First-principles data

crystal  symmetry  case  experiment  functional  remark  result
barium osmium fluoride BaOsF6  R-3  (11-20) surface plane, sites: 1  -  the study of adsorption in the RPA (on RPBE's orbitals and r2SCAN's structures)  -  adsorption energy of H in the RPA 0.31 eV
lithium gallium aluminum germanide Li2GaAlGe2  P-4m2  -  -  r2SCAN  -  bulk modulus 60 GPa
WTa3CsSi8N16  P-6m2  -  -  r2SCAN  -  density 5.67 g/cm³; energy above competing phases 24 meV/atom; cohesive energy 6.24 eV/atom
Ni-Ir-Cu compound Ni6IrCu  P4/nmm  -  -  r2SCAN  -  shear modulus 101 GPa; Young's modulus 264 GPa
potassium aluminum oxide K3Al11O18  C2  -  -  HSE06  -  theoretical band gap 5.03 eV
TaBiCaSrO6  P2_1  -  -  derived from HSE06, and from the study of self-trapping (r2SCAN, with the carrier's self-interaction removed), with any spin-orbit correction  -  theoretical band gap, with any spin-orbit shift, less the depth of the self-trapped hole's level 1.98 eV
lithium cadmium vanadium selenide Li3Cd28VSe32  R3  -  -  r2SCAN+rVV10  -  volume 27.8 Å³ per atom
TiNa4TeSe3  Pnma  -  -  HSE06  -  theoretical band gap 2.64 eV
AcO4N  P-62c  -  -  HSE06  -  theoretical least direct gap 2.83 eV; theoretical band gap with spin-orbit coupling 2.43 eV
BeMgSi2As4  I-4  B_Si  -  the study of a defect (r2SCAN, against HSE06's band edges)  -  dopant's formation energy in mid-gap 1.02 eV
potassium sodium silicide KNaSi2  I4_1/acd  -  -  HSE06  -  theoretical least direct gap 1.55 eV
lithium bismuth oxide Li3BiO4  P2/c  -  -  r2SCAN+rVV10  -  net moment 0.00 μB per atom
CuAlF6  R-3  (01-12) surface  -  r2SCAN+rVV10  -  semilocal ionisation energy 11.43 eV; semilocal electron affinity 9.42 eV
α-NbBiO4  -  -  optical gap = 3.08 eV (at an unstated temperature, by diffuse reflectance, on a polycrystal); NbBiO4 (P-1): band gap = 3.36 eV (powder, diffuse reflectance)  HSE06  -  theoretical least direct gap 4.47 eV; theoretical band gap with spin-orbit coupling 4.10 eV
orthorhombic CrB  -  -  volume = 8.55 Å³/atom (diffraction)  r2SCAN  -  volume 8.3 Å³ per atom
titanium antimonide Ti5Sb6  P-31c  -  -  r2SCAN  -  energy of formation -0.50 eV per atom
Al2ZnTe2Se2  C2  (011) surface plane  -  r2SCAN+rVV10  may be polar  surface energy 0.54 J/m²
radium tin oxide RaSnO3  P6_3/mmc  ion: Cu, by: interstitial, directions: 1  -  r2SCAN (on a learned potential's structures, which DFT didn't relax again where its forces were small, with any size correction from that potential's own relaxations)  -  migration barrier for interstitial Cu along the easiest path 3.34 eV
copper beryllium aluminum telluride CuBe2AlTe4  Pmn2_1  H_i  -  r2SCAN+rVV10, against HSE06's band edges  -  defect's donor level, below the conduction-band bottom 1.70 eV; defect's acceptor level, above the valence-band top 0.51 eV; defect's deepest level, from the nearer band edge 0.51 eV; formation energy of interstitial H⁺ at the valence-band top 1.44 eV
Mg2Dy15I16Cl31  P1  -  -  optB86b-vdW  -  volume 33.6 Å³ per atom
magnesium osmium iodide Mg3OsI8  P6_3mc  Li_Mg  -  the study of a defect (r2SCAN+rVV10, against HSE06's band edges)  -  defect's formation energy in mid-gap, under the growth that favours it -1.04 eV
SnAlPtPdNiHf3Sb  Cm  -  -  r2SCAN  -  volume 19.9 Å³ per atom
Bi2TeS2  R-3m  -  -  rev-vdW-DF2  -  net moment 0.00 μB per atom
KMo14Sb4  P4/mmm  -  -  r2SCAN  -  mean surface energy of the equilibrium shape 0.68 J/m²; share of the equilibrium shape on its main form of face 69 %; flatness of the equilibrium shape 4.55; elongation of the equilibrium shape 1; sphericity of the equilibrium shape 0.64; formation energy of a 5 nm particle 0.133 eV per atom